1. AlAsO3(201) surface [Pnma, orthorhombic]: r2SCAN meta-GGA (remark: perhaps lowered by a distortion) surface energy per unit area 0.4 J m-2
2. VBaF6 [P-1, triclinic]: r²SCAN+U volume per atom 14 A^3/atom
3. HgAg2SiTeS3(001) surface [Cm, monoclinic]: r²SCAN+rVV10 surface energy per unit area 0.4 J m-2
4. Cd3Ni [P42/mnm, tetragonal]: r2SCAN meta-GGA total magnetic moment per atom 0.0 μB per atom
5. SnCoMn2 [Imm2, orthorhombic]: r2SCAN meta-GGA total magnetic moment per atom 0.0 μB per atom [experiment: SnCoMn2 (F-43m): saturation moment per atom 0.745 μB (polycrystal, 5 K, SQUID)]
6. Ba2TiO4 [I4/mmm], (001) surface: r2SCAN meta-GGA ionisation energy 3.4 eV
7. Ca2H3I [P-3m1, trigonal]: HSE06 hybrid DFT theoretical energy gap 2.4 eV
8. 6H-BaFeO3 [P63/mmc]: r2SCAN meta-GGA shear modulus G 79 GPa, E 199 GPa
9. Cu5Pd3(321) surface [Im-3m, cubic]: r2SCAN meta-GGA surface energy per unit area 1.7 J m-2
10. P2Se5 [Fdd2]: diffusion Monte Carlo on cohesion (with LDA's fixed nodes) diffusion Monte Carlo cohesive energy 2.76 eV/atom
11. MnPtAl [P63/mmc], (0001) surface: r2SCAN meta-GGA surface energy per unit area 1.4 J m-2
12. kesterite ZnCu2SiTe4: r²SCAN+rVV10 compression modulus 60 GPa